Task: estimate the an optimally tuned hybrid with spin-orbit coupling result for SbSeI [Pnma] (geometry: r2SCAN-rVV10).
Answer: calculated E_gap 2.03 eV
When it is measured, the band gap is 1.66 eV.

Task: estimate the revTPSS result for LaPO4 [P21/c].
Answer: compression modulus 110 GPa
When it is measured, the bulk modulus is 125 GPa (single crystal, high-pressure single-crystal X-ray diffraction).